Within r²SCAN, hcp platinum (#194) is found to have a volume per atom of 15.4 A^3/atom. Experimentally, Pt (Fm-3m) has a volume of 15.08 Å³/atom (diffraction).
Within r²SCAN-L, LiH₃S₂ (#12) (remark: doubtful: it includes the strain energy of another functional's geometry) is found to have a ΔHf of -0.51 eV per atom.
SnHfO₄ (#65) was studied in r²SCAN, where its longest Sn bond length in the first coordination shell equals 2.078 Å.
Within GGA-PBEsol, Cd₅S₂Se₂Te (#160) is found to have an elastic modulus C44 of 12.91 GPa, a ν_VRH of 0.366, a polycrystalline longitudinal sound velocity of 3.641 km/s, a transverse acoustic velocity vT in polycrystalline form of 1.672 km/s and a Debye temperature from elastic constants of 185.1 K.
InCuZr (#186) was studied in vdW-DF3-opt2, where its ΔHf equals -0.26 eV per atom.
Within r²SCAN+D3(BJ), InSbS3 (Pmn21) is found to have a mass per unit volume of 4.502 g/cm³, a mean distance to the closest neighbouring atom of 2.483 Å, a unit cell dimension a of 3.776 Å, a b of 10.80 Å, a c-axis lattice parameter of 12.04 Å and an average first-shell bond length around the In site of 2.821 Å.
Within GGA-PBEsol, Ga₂BSb₃ (#156) is found to have a DOS within ~0.2 eV of EF of 0.047 states/eV per atom, a GH of 37.66 GPa, a VRH-averaged elastic modulus E of 94.01 GPa, an elastic modulus C11 of 111.6 GPa, an elastic modulus C12 of 36.12 GPa and an elastic modulus C13 of 31.74 GPa.
Ga₅P₂AsBi₂ (#5) was studied in HSE, where its calculated Eg^dir equals 0.576 eV and its directional harmonic mean hole mass ⟨1/mh*⟩⁻¹ equals 0.081 m_0.
ScAgO₂ (#194) was studied in GGA-PBEsol, where its maximum zone-centre vibrational frequency of the computational cell equals 671.8 cm^-1.
Within GGA-PBEsol, In4NP3 (R3m) (+2% biaxial strain in the (0001) plane) is found to have a lowest ω_opt(Γ) (< 0 if imaginary) of 41.08 cm^-1.
Within r²SCAN, BaH2 (Pnma) is found to have a bulk modulus B0 of 31 GPa.
InScAg₂S₄ (#82) (applied [001]–[100] shear of +2.4%) was studied in PET-MAD-S 1.6 (machine-learned potential), where its E(ε) − E(0) equals 0.720 meV per atom and its shear stress equals 0.360 GPa.